SrBa2O3 (Cmcm) (under 3 GPa) was studied in rigid-ion Morse (force field), where its average volume per atom equals 18.7 Å3/atom.
ilmenite-type TiMgO3 was studied in r2SCAN, where its formation energy equals -3.29 eV/atom. In experiments on it, the formation enthalpy is -1570 kJ/mol (298 K, Kubaschewski's thermochemical tables).
Within PET-OMAD-S (machine-learned potential), Ca4P2O (I4/mmm) is found to have an incompressibility of 64 GPa.
Within HSE06, AlRh2Cd (Fm-3m) is found to have a density of states within about 0.2 eV of the Fermi energy of 0.261 states/eV per atom, an average v_F of 8.567 10⁵ m/s, an arithmetic mean of the Voigt and Reuss shear moduli of 73.66 GPa, a Hill Young's modulus E_H of 194.9 GPa, a second-order elastic constant C11 of 272.6 GPa and a second-order elastic constant C12 of 139.4 GPa.
H2Cd2O3 (P-3m1) was studied in HSE06+D3(BJ), where its average volume per atom equals 10.8 Å3/atom.
Cd3Mg2S3Te2 (R3m) was studied in revM06, where its calculated minimum direct energy gap equals 2.364 eV.
Cs3FrAt4 (Im-3m) was studied in r2SCAN, where its formation energy equals -1.81 eV/atom.
WCo2Si6 (C222) was studied in SevenNet-0 (machine-learned potential), where its average volume per atom equals 13.4 Å3/atom.
Sc2ZrAg3 (P4/mmm) was studied in PBEsol, where its basal-plane ρλ equals 9.172 10⁻¹⁶ Ω m², its bulk resistivity × MFP, c direction equals 13.09 10⁻¹⁶ Ω m² and its Poisson's ratio ν_H in the Hill approximation equals 0.379.
Within r2SCAN, zinc-blende BeS (F-43m) is found to have an average volume per atom of 14.4 Å3/atom.
La2Ni2GaAs (P-6m2) was studied in HSEsol, where its average volume per atom equals 20.4 Å3/atom.
Within MACE-MPA-0 (machine-learned potential), Ag2P2O7 (C2/m) (+2.25% shear, axes [001] and [010]) (remark: without LO-TO splitting) is found to have a highest Γ-point phonon frequency of 987 cm^-1.
Within PET-OMAD-S (machine-learned potential), kesterite Cu2ZnSnSe4 (I-4) is found to have a mean κ_lat (T = 300 K) of 6.459 W/(m·K), an in-plane (⊥ c) lattice thermal conductivity at 300 K of 6.390 W/(m·K), a c-axis κ_lat at 300 K of 6.596 W/(m·K) and a direction-averaged lattice contribution to the thermal conductivity at 300 K with every element isotopically pure of 6.543 W/(m·K). When Cu2ZnSnSe4 (I-4) is measured, the thermal conductivity is 3.2 W/(m K) and the thermal conductivity is 3.3 W/(m K) (300 K).
RbCsIn2Se4 (P-6m2) (on the lattice of RbCsSc2Se4) was studied in PBEsol, where its static dielectric constant ε_0 equals 13.2.
ZrCdRb2O4 (I-4) was studied in AK13, where its effective mass of electrons equals 1.08 m_0.
Within MACE-MPA-0 (machine-learned potential), Ti4AsN2S (P-6m2) (remark: without LO-TO splitting) is found to have a highest Γ-point phonon frequency of 484 cm^-1.
AuBSe2 (I-42d) was studied in HSE03, where its calculated minimum direct energy gap equals 1.379 eV.
Within optB88-vdW, SnTeH2 (R-3m) is found to have a calculated electronic band gap of 0.00 eV.
W2NbS4Te2 (Cm) (under 4.5 GPa) was studied in HSE06+D3(BJ), where its density of states within about 0.2 eV of the Fermi energy equals 0.337 states/eV per atom.
Within SCAN+rVV10, Sn3TiC4 (R3m) is found to have an average volume per atom of 15.3 Å3/atom.
SnHfS4 (P3m1) ((0001) plane strained biaxially by +1.5%) was studied in r2SCAN+D3(BJ), where its a equals 3.694 Å, its unit cell dimension c equals 11.78 Å, its crystal density equals 5.074 g/cm³, its mean nearest-neighbour (NN) spacing equals 2.564 Å, its minimum distance from S to its nearest neighbors equals 2.550 Å and its maximum distance from S to its first-shell neighbors equals 2.579 Å.
Within PET-OMat-S (machine-learned potential), Zn2Be2STe3 (Pm) is found to have an incompressibility of 53 GPa.
Within PBEsol, MoB3 (C2/m) is found to have a density of states within about 0.2 eV of the Fermi energy of 0.309 states/eV per atom, an arithmetic mean of the Voigt and Reuss shear moduli of 184.5 GPa, a Hill Young's modulus E_H of 454.4 GPa, a Poisson's ratio ν_H in the Hill approximation of 0.231, a longitudinal acoustic velocity (polycrystalline average) of 9.119 km s⁻¹ and an aggregate shear-wave velocity V_S of 5.391 km s⁻¹.
Within HSE06, Zn2Rh4HfSi (P4/mmm) (remark: without LO-TO splitting) is found to have a highest Γ-point phonon frequency of 295 cm^-1.
Al2GaPdLa (Imm2) was studied in PBEsol, where its formation energy equals -0.71 eV/atom.
Within PBEsol, Rb2SBr4 (I4/mmm) is found to have an incompressibility of 10 GPa.
ordered Ge0.3Si0.7 (Imm2) was studied in PBEsol, where its average volume per atom equals 20.8 Å3/atom.
Within HSE06@PBE, HgCdMgS3 (P3m1) is found to have a calculated electronic band gap of 1.71 eV.
PtSnHfS6 (P312) was studied in r2SCAN+rVV10, where its formation energy equals -0.93 eV/atom.
Y3IrNi2 (P4/mmm) was studied in HSE03, where its wavenumber of the lowest-lying optical phonon at the Brillouin zone centre (negative if imaginary) equals 58.71 cm^-1.
Within LDA, Cu2SiS3 (Imm2) ((010) plane strained biaxially by -2.25%) is found to have a strain energy of 10.05 meV atom⁻¹ and a mean in-plane stress (negative in compression) of -4.184 GPa.
Al2Mn (P4/mmm) was studied in r2SCAN, where its average volume per atom equals 16.3 Å3/atom.